DFT results

Q: What does MACE-MPA-0 (machine-learned potential) give for Ti2SnO6 [P-31m]?
A: The polycrystalline shear modulus in the Voigt-Reuss-Hill approximation is 99.74 GPa, the Hill-averaged Young's modulus is 255.8 GPa, the C11 is 358.0 GPa, the C12 is 149.4 GPa, the C13 is 131.8 GPa and the C33 is 252.3 GPa.

Task: estimate the MACE-MPA-0 (machine-learned potential) result for Y2Ag4Ga3Si [Amm2].
Answer: polycrystalline shear modulus in the Voigt-Reuss-Hill approximation 30.92 GPa, Hill-averaged Young's modulus 81.60 GPa, Γ-point frequency of the computational cell's topmost phonon branch 319.3 1/cm, energy relative to the composition-weighted average of YAg2Si2 and YAg2Ga2 in their I4/mmm forms -3.769 meV/atom, Hill-averaged Poisson ratio 0.320 and aggregate compressional wave velocity V_P 4.046 km s⁻¹

When FeS2 (Pa-3) is measured, the transverse speed of sound is 5.006 km/s (295 K, Voigt-Reuss-Hill average of measured elastic constants). When FeS2 (pyrite, Pa-3) is measured, the shear modulus is 132.5 GPa (isotropic polycrystalline average), the Young's modulus is 286.8 GPa (298 K, average value), the Poisson's ratio is 0.137 and the longitudinal speed of sound is 8000 m/s (average P-wave velocity of mineral).
Q: What does DFT (PBEsol) give for marcasite iron disulphide?
A: The polycrystalline shear modulus in the Voigt-Reuss-Hill approximation is 138.9 GPa, the Hill-averaged Young's modulus is 329.0 GPa, the Hill-averaged Poisson ratio is 0.184, the aggregate compressional wave velocity V_P is 8.386 km s⁻¹ and the polycrystalline transverse sound velocity is 5.218 km s⁻¹.

Q: What does SevenNet-0 (machine-learned potential) give for Ti3Mo3Ge2Si [P-62m]?
A: The polycrystalline shear modulus in the Voigt-Reuss-Hill approximation is 41.76 GPa, the Hill-averaged Young's modulus is 114.9 GPa, the C11 is 227.8 GPa, the C12 is 146.3 GPa, the C13 is 126.0 GPa and the C33 is 169.3 GPa.

Task: estimate the MACE-MPA-0 (machine-learned potential) result for CdTa2O6 (cadmium metatantalate) [Imm2].
Answer: polycrystalline shear modulus in the Voigt-Reuss-Hill approximation 79.24 GPa, Hill-averaged Young's modulus 205.1 GPa, Hill-averaged Poisson ratio 0.294, aggregate compressional wave velocity V_P 5.854 km s⁻¹, polycrystalline transverse sound velocity 3.162 km s⁻¹ and Debye temperature Θ_D from the average sound velocity 443.7 K

Task: estimate the DFT (PBEsol) result for In5NP3As [R3m].
Answer: polycrystalline shear modulus in the Voigt-Reuss-Hill approximation 28.85 GPa, Hill-averaged Young's modulus 75.97 GPa, C11 110.2 GPa, C12 49.83 GPa, C13 42.67 GPa and C33 132.0 GPa

Q: What does MACE-MPA-0 (machine-learned potential) give for NaHg2GaTe4 [I-42m]?
A: The polycrystalline shear modulus in the Voigt-Reuss-Hill approximation is 8.85 GPa, the Hill-averaged Young's modulus is 23.97 GPa, the C11 is 40.65 GPa, the C12 is 24.27 GPa, the C13 is 23.44 GPa and the C33 is 28.90 GPa.

Task: estimate the PET-MAD-S 1.6 (machine-learned potential) result for WTaRu6 [P-6m2].
Answer: polycrystalline shear modulus in the Voigt-Reuss-Hill approximation 97.48 GPa, Hill-averaged Young's modulus 258.6 GPa, C11 362.1 GPa, C12 202.4 GPa, C13 158.8 GPa and C33 481.5 GPa